When rhombohedral MgTi2C (R3m, No. 160) is calculated with PET-OMat-S (machine-learned potential), the V/N is 15 Å^3/atom. We ran PBEsol on trigonal InGa5P3Sb3 (P3m1, No. 156) (biaxial ε_∥ = -3%, (11-20) plane) and found that its V/N is 24 Å^3/atom. When tetragonal RuRh (P4/nmm, No. 129) is calculated with PBEsol, the V/N is 13 Å^3/atom. When φ-AgIn2 (I4/mcm) is calculated with r2SCAN, the V/N is 22 Å^3/atom. When it is measured, the volume is 22.17 Å³/atom (diffraction). We ran r2SCAN+rVV10 on ZrTe2 (R-3m) and found that its V/N is 32 Å^3/atom. We ran AM05 on rhombohedral Mg5ZnS3Se3 (R3, No. 146) and found that its V/N is 24 Å^3/atom. We ran MACE-MPA-0+D3(BJ) (machine-learned potential) on Cs4Sr4AsPBi2 (I4mm) and found that its V/N is 43 Å^3/atom. We ran HSE06 on carobbiite (potassium fluoride) and found that its V/N is 19 Å^3/atom. As measured, it has a volume of 19.11 Å³/atom (diffraction). When rhombohedral Ti2In2N (R-3m, No. 166) is calculated with r2SCAN+SOC, the V/N is 16 Å^3/atom. When monoclinic CaMg7SeSTe6 (Pm, No. 6) is calculated with r2SCAN, the V/N is 32 Å^3/atom. When monoclinic Cs3KAu2AsP (Pm, No. 6) (biaxial ε_∥ = +2%, (001) plane) is calculated with PBEsol, the V/N is 33 Å^3/atom. When monoclinic AcAg2BSe2S2 (C2, No. 5) is calculated with vdW-DF2, the V/N is 24 Å^3/atom.